AM05 run on TaMoGe2Si2 (Amm2, #38) finished: atomic volume = 14.5 Å3/atom
r²SCAN+D3(BJ) run on Cd2Ga2S5 (P-3m1, #164) finished: atomic volume = 21.2 Å3/atom
HISS run on ZnPbP2 (I-42d, #122) finished: atomic volume = 23.5 Å3/atom
HSE06 run on Au5Sn (C2/m, #12) finished: atomic volume = 18.4 Å3/atom [measured: Au5Sn (R32): volume 17.88 Å³/atom (diffraction)]
optB88-vdW run on Sb2SSe2 (C2/m, #12) finished: atomic volume = 26.7 Å3/atom
r²SCAN+D3(BJ) run on Ti4CuZn (P4/mmm, #123) finished: atomic volume = 15.3 Å3/atom
PBEsol run on ordered Al0.4In0.2Ga0.4As (Cm, #8) finished: atomic volume = 23.7 Å3/atom
PET-OMAD-S (machine-learned potential) run on Pd2AgSn2 (P-3m1, #164) finished: atomic volume = 19.2 Å3/atom
PET-OMAD-S+D3(BJ) (machine-learned potential) run on MgLa2SnO6 (R-3, #148), +0.8% uniaxial strain along [0001] finished: atomic volume = 12.8 Å3/atom
SG4 run on Pb2CGe (P-4m2, #115) finished: atomic volume = 24.4 Å3/atom
SCAN run on Nb3W5 (Im-3m, #229) finished: atomic volume = 16.3 Å3/atom
MS1 run on cubic spinel CdIn2O4 finished: atomic volume = 14.2 Å3/atom [measured: volume 13.75 Å³/atom (diffraction)]
SevenNet-l3i5 (machine-learned potential) run on Cs2KZrOH5 (I4mm, #107) finished: atomic volume = 21.5 Å3/atom
Stillinger-Weber (force field) run on Zn3STe2 (P6_3mc, #186) finished: atomic volume = 25.5 Å3/atom
HSE06 run on Ru2PtNi (Cmmm, #65), +1.6% biaxial strain in the (100) plane finished: atomic volume = 13.4 Å3/atom
PBEsol run on ordered Ge0.5Si0.5C (P-4m2, #115), at 8 GPa finished: atomic volume = 10.7 Å3/atom
r²SCAN-L run on CaZnO2 (P-4m2, #115) finished: atomic volume = 13.1 Å3/atom
PBEsol run on CuHg2AlSe4 (I-42m) finished: atomic volume = 24.8 Å3/atom
LDA run on LaYSb2B2N2 (P4mm) finished: atomic volume = 17.3 Å3/atom
PBEsol run on FrCs3At4 (Im-3m, #229) finished: atomic volume = 49.6 Å3/atom
r²SCAN+rVV10 run on ordered SrNiRuSi1.5Ge0.5 (C2, #5), +1.5% biaxial strain in the (001) plane finished: atomic volume = 17.9 Å3/atom
LDA run on CdScAsSe (R3m) finished: atomic volume = 26.8 Å3/atom
LDA run on RbSrCO3F (P-6m2) finished: atomic volume = 15.5 Å3/atom [measured: volume 16.65 Å³/atom (293 K, diffraction)]
PBEsol run on Pd2Cu3In (P-62m, #189) finished: atomic volume = 14.1 Å3/atom